## antifluorite Na2Se, uniaxial [001] strain of +2%, laterally clamped
PBEsol results
calculated direct gap Eg,dir: 1.940 eV

## InBNSb (space group P3m1), on the lattice of InBNAs
PBEsol results
D(E) averaged from about 0.2 eV below to about 0.2 eV above EF: 0.098 states/eV per atom

## CdNiCl4 (space group C2/m), [010] axis strained uniaxially by -2.4%
rVV10 results
V/N: 22 Å³ per atom

## double perovskite Cs2AgInBr6
optB88-vdW results
formation energy from the elements: -1.5 eV per atom

## K5F3Cl2 (space group R-3m), under 3 GPa
r2SCAN results
me*: 0.51 mₑ

## TiSiO4 (space group Cmmm)
optB88-vdW results
calculated band gap: 1.1 eV

## K2NiF4-type Sr2ZrO4, (001) in-plane biaxial strain of -4.5%
GW (G₀W₀@PBE) results
calculated direct gap Eg,dir: 5.564 eV

## Zr3Si3N8 (space group R3), fixed Ge3Si3N8 cell
revPBE results
me*: 0.48 mₑ

## CdMnTi2O6 (space group R3)
r2SCAN results
remark: doubtful: it includes the strain energy of another functional's geometry
formation energy from the elements: -2.7 eV per atom

## BaO6BrCl (space group Cc)
PBEsol results
calculated band gap: 4.2 eV

## ordered CdSe0.5Te0.5 (space group R3m)
PBEsol results
modulus of rigidity (Hill average): 14.55 GPa
Hill Young's modulus EH: 39.48 GPa
C11: 69.70 GPa
C12: 35.72 GPa
C13: 32.35 GPa

## ordered In0.25Ga0.75N (space group P3m1)
rSCAN results
calculated direct gap Eg,dir: 1.077 eV
measured: In0.25Ga0.75N (alloy, wurtzite, P63mc): band gap = 2.71 eV (film, spectroscopic ellipsometry)